Crystal, Symmetry, Case, Theory, Result, experiment
Y2PtZn, "P4/mmm, no. 123", -, SevenNet-l3i5 (machine-learned potential), mean atomic volume 22.4 Å³/atom, -
SnZnSe2, "P3m1, no. 156", -, evGW@r²SCAN, theoretical energy band gap 1.19 eV, -
C14H14N4S6, P-1, -, r²SCAN+D3(BJ), theoretical lowest direct bandgap 0.464 eV, -
MnIr4Al5, "P4/mmm, no. 123", -, DFT-PBEsol, mean density of states in a window of roughly ±0.2 eV centred on E_F 0.319 states/eV per atom; near-E_F spin polarization -62.49 %; max. atomic spin moment m_s 1.389 μB; magnetocrystalline anisotropy energy (positive for an easy axis) 0.008 meV atom⁻¹; K_MCA (> 0 for an easy axis) 0.100 MJ/m³; orbital part of the moment on the most strongly magnetic element 0.048 μB, -
C16H2Br2F10N4, "P-1, no. 2", pressure: 2 GPa, HSE06+D3, mean atomic volume 11.2 Å³/atom, "C16H2Br2F10N4 (P-1) at ambient pressure: volume = 12.45 Å³/atom (100 K, diffraction)"
Zn4S2SeTe, "Aem2, no. 39", -, PET-OMAD-S (machine-learned potential), bulk elastic modulus 63 GPa, -
CaAuHg3, "I4mm, no. 107", -, hybrid DFT (HSE06), mean density of states in a window of roughly ±0.2 eV centred on E_F 0.387 states/eV per atom; C11 34.08 GPa; C12 51.40 GPa; C13 39.87 GPa; C33 75.62 GPa; C44 12.32 GPa, -
RbKCdO2, "I4mm, no. 107", -, mBEEF, electron effective mass 0.74 m_0, -